Simulation summary

Within PET-MAD-S 1.6 (machine-learned potential), tetragonal ordered Ga0.6Al0.4As (space group I-4m2) (-2% equibiaxial strain in (001)) is found to have an atomic volume of 22.4 Å^3/atom.
C4H8N2O2Se (space group P-1) (+1% biaxial strain in the (010) plane) was studied in r2SCAN+D3(BJ), where its atomic volume equals 9.7 Å^3/atom.
W2AuAl (space group I4/mmm) was studied in r2SCAN, where its atomic volume equals 15.8 Å^3/atom.
Within HSE06+D3, rhombohedral P2Te2S (space group R-3m) is found to have an atomic volume of 22.5 Å^3/atom.
hexagonal Zr6GaSi (space group P-6m2) was studied in PBEsol, where its atomic volume equals 19.5 Å^3/atom.
orthorhombic Hf4NbWN6 (space group Amm2) was studied in HSE06, where its atomic volume equals 11.1 Å^3/atom.
tetragonal Sr2YRuO6 (space group P4/mmm) was studied in PBEsol, where its atomic volume equals 14.0 Å^3/atom.
Within r2SCAN, CaBi2TiO6 (space group R3) (at 8 GPa) is found to have an atomic volume of 13.1 Å^3/atom.
Within SevenNet-0 (machine-learned potential), rhombohedral W6Cu7 (space group R-3m) (under uniaxial strain of +2% in the [1-100] direction) is found to have an atomic volume of 13.3 Å^3/atom.
trigonal Ga3In3As4Sb2 (space group P3m1) was studied in PBEsol, where its atomic volume equals 27.5 Å^3/atom.
VF4 (space group P21/c) (spins ferromagnetic) was studied in r2SCAN+D3(BJ), where its atomic volume equals 12.1 Å^3/atom. Experiment gives VF4 (P21/c) a volume of 12.83 Å³/atom (diffraction).
Within r2SCAN, Rh8Ge (space group I4/mmm) (+3% biaxial strain in the (110) plane) is found to have an atomic volume of 14.0 Å^3/atom.
Ag (space group Im-3m) (at 10 GPa) was studied in PBEsol, where its atomic volume equals 15.6 Å^3/atom. Measurements on Ag (Fm-3m) at ambient pressure find a volume of 17.06 Å³/atom (diffraction).
Within r2SCAN, cubic InTe (space group Pm-3m) (P = 1.5 GPa) is found to have an atomic volume of 27.9 Å^3/atom. In experiments on InTe (Fm-3m) at ambient pressure, the volume is 29.22 Å³/atom (diffraction).
Within MACE-MPA-0 (machine-learned potential), triclinic AgAu5In4Sb4 (space group P-1) (+0.5% equibiaxial strain in (100)) is found to have an atomic volume of 25.1 Å^3/atom.
hexagonal PtNi3Si2 (space group P-6m2) (P = 3 GPa) was studied in TM, where its atomic volume equals 11.6 Å^3/atom.
Within r2SCAN, orthorhombic Bi2O2S (space group Pnnm) is found to have an atomic volume of 18.1 Å^3/atom.
Within MS-PBEl, CaPt2Al (space group P4/mmm) is found to have an atomic volume of 17.1 Å^3/atom.
rhombohedral C3I3Sb3 (space group R-3c) (P = 3 GPa) was studied in LDA, where its atomic volume equals 27.5 Å^3/atom.
rhombohedral In4BNP4 (space group R3m) (under uniaxial strain of -2.4% in the [0001] direction) was studied in PBEsol, where its atomic volume equals 20.2 Å^3/atom.
rhombohedral Cr2Co3Sn2 (space group R3m) was studied in PET-OMat-S (machine-learned potential), where its atomic volume equals 14.7 Å^3/atom.
Within PBEsol, TaWMo2C4 (space group P3m1) (+2% biaxial strain in the (0001) plane) is found to have an atomic volume of 10.8 Å^3/atom.
Pb3SnSeTe2S (space group Fmm2) was studied in PET-OMat-S (machine-learned potential), where its atomic volume equals 31.7 Å^3/atom.
rhombohedral Ti2HfVN4 (space group R3m) (+3% equibiaxial strain in (0001)) was studied in r2SCAN, where its atomic volume equals 10.2 Å^3/atom.